Calculated properties

cubic Ir$_2$Nd [Fd$\bar{3}$m] by r2SCAN meta-GGA → bulk modulus K 200 GPa
trigonal ordered HgTe$_{0.2}$Se$_{0.8}$ [P3m1] by GGA-PBEsol → bulk modulus K 48 GPa
tetragonal NbHfGe [I4/mmm] by r2SCAN meta-GGA → bulk modulus K 157 GPa
alpha-niobium subcarbide [Pnma] by r2SCAN meta-GGA → bulk modulus K 238 GPa
rhombohedral Ga$_3$Ni$_4$Mn [R$\bar{3}$m] by r2SCAN meta-GGA → bulk modulus K 170 GPa
tetragonal Sr$_3$Si$_2$ [P4$_3$2$_1$2] by r2SCAN meta-GGA → bulk modulus K 39 GPa
cubic Ir$_6$Zr$_2$B [Fm$\bar{3}$m] by r2SCAN meta-GGA → bulk modulus K 291 GPa
tetragonal Pd$_6$YCa [P4/mmm] by r2SCAN meta-GGA → bulk modulus K 120 GPa
tetragonal lanthanum iron arsenide oxide by r2SCAN meta-GGA → bulk modulus K 82 GPa; vs observed: bulk modulus 100 GPa (powder)
NpCuGe [P63/mmc] by r2SCAN meta-GGA → bulk modulus K 88 GPa
1T-rhodium ditelluride [P$\bar{3}$m1] by r2SCAN meta-GGA → bulk modulus K 48 GPa
monoclinic CrGe$_8$As$_7$Te$_{20}$ [Cm] by r2SCAN+rVV10 → bulk modulus K 36 GPa
Li5MgPb3 [P3m1] by r2SCAN meta-GGA → bulk modulus K 29 GPa
triclinic NbHf$_{15}$O$_{32}$ [P1] by r2SCAN meta-GGA → bulk modulus K 213 GPa
hexagonal MoTi$_2$B$_6$ [P6/mmm] by r2SCAN meta-GGA → bulk modulus K 282 GPa
monoclinic cobalt(II) pyrophosphate (Co$_2$P$_2$O$_7$) [P2$_1$/c] by r2SCAN+U+rVV10 → bulk modulus K 129 GPa